LAK run on SrCrO4 (P21/c) finished: V/N = 14.5 Å³ per atom [measured: volume 14.26 Å³/atom (diffraction)]
r2SCAN0 run on A15 Cr3Ga finished: V/N = 15.7 Å³ per atom [measured: volume 12.58 Å³/atom (diffraction)]